DFT results

GGA-PBEsol gives the (10-10) surface of Sc2AlN3 [P-3m1] (5.3 Å film) a computed minimum direct energy gap of 1.733 eV.
Measurements on bulk SiC (3C, F-43m) find a smallest direct gap of 6.0 eV (298 K). HSE06@PBE predicts that the (110) surface of 3C-SiC [F-43m] (7.7 Å film, hydrogen-capped) has a computed minimum direct energy gap of 3.147 eV.
In the lab, bulk AgAlS2 (I-42d) shows a band gap of 3.19 eV (single crystal, 300 K, thermoreflectance). HSE gives the (110) surface of chalcopyrite AgAlS2 [I-42d] (4.0 Å film) a computed minimum direct energy gap of 4.119 eV.
In experiments on Al2O3 (R-3c), the band gap is 9.0 eV. r²SCAN gives Al2O3 [Pbcn] a computed minimum direct energy gap of 6.361 eV.
HSE06@PBE predicts that the (001) surface of rock salt sodium hydride (t_film = 16.8 Å) has a computed minimum direct energy gap of 4.722 eV.
HSE06@PBE gives the (010) surface of GeSi₇ [Cmm2] (H-terminated 9.5 Å slab) a computed minimum direct energy gap of 1.648 eV.
Measurements on GaS (P63/mmc) find a smallest direct gap of 2.92 eV (modulated reflectance at room temperature). PBE+D3 gives gallium(II) sulfide [P6₃mc] a computed minimum direct energy gap of 1.550 eV.
HSE06@PBE gives the (010) surface of HfGeO4 [Cmmm] (10.0 Å film) a computed minimum direct energy gap of 2.595 eV.
HSE06@PBE gives the (001) surface of Ga₂Ge₂O₇ [C2/c] (t_film = 4.6 Å) a computed minimum direct energy gap of 4.503 eV.
PBE+D2 predicts that a free-standing 2D crystal of Sb₂SnTe₄ [R3̄m] (2-layer) has a computed minimum direct energy gap of 0.356 eV.
HSE06@PBE gives Li3N [P6/mmm] a computed minimum direct energy gap of 2.303 eV.
HSEsol predicts that AlN₄Sc₃ [R3̄m] has a computed minimum direct energy gap of 2.607 eV.